formula	space group	case	method	remark	result	measured
BN	F4̄3m, No. 216	-	PET-OMat-S (machine-learned potential)	-	V/N 5.9 A^3/atom	volume 5.91 Å³/atom (diffraction)
BiCoO₂S	Pmm2, No. 25	-	rev-vdW-DF2	not the ground state	V/N 14.9 A^3/atom	-
AuGe₂SbTe₅	P3m1, No. 156	-2% (0001) biaxial strain	DFT (PBEsol)	-	DOS within ~0.2 eV of EF 0.614 states/eV per atom	-
SiPdGe	P4/nmm	-	DFT (PBE)	-	DOS within ~0.2 eV of EF 0.604 states/eV per atom	-
Hf₃O₈Zr	Pm3̄m, No. 221	-	HSE06@PBE	-	computed lowest direct bandgap 5.360 eV	-
Zn3HgS3Se	Pm	-	Stillinger-Weber (force field)	-	bulk modulus B 75 GPa	-
Li4MnVO6	C2/c	-	PBE+U	-	formation energy per atom -2.34 eV per atom	-
AlB₂In₃N₆	Cm, No. 8	under 2.5 GPa	DFT (PBEsol)	-	electron band mass 0.22 m_0	-
PbTe₂Yb	R3̄m, No. 166	-	DFT (PBE)	-	formation energy per atom -1.02 eV per atom	-
AsAuSr	P6₃/mmc, No. 194	+3% (101̄0) biaxial strain	PET-OMat-S (machine-learned potential)	-	frequency of the lowest Γ-point optical mode (negative values denote imaginary frequencies) 40.76 cm^-1	-
CHf₄N₄Zr	Imm2, No. 44	-2.4% (001) biaxial strain	r2SCAN meta-GGA	-	unit cell dimension a 3.144 Å; b 4.441 Å; cell length c 16.36 Å; volumetric mass density 12.70 g cm⁻³; average nearest-neighbor distance 2.221 Å; minimum first-shell distance around C 2.221 Å	-
4H-Ag	P63/mmc	started as P63/mmc	WC	doubtful: it includes the strain energy of another functional's geometry	ΔE vs. FCC 3.35 meV/atom	-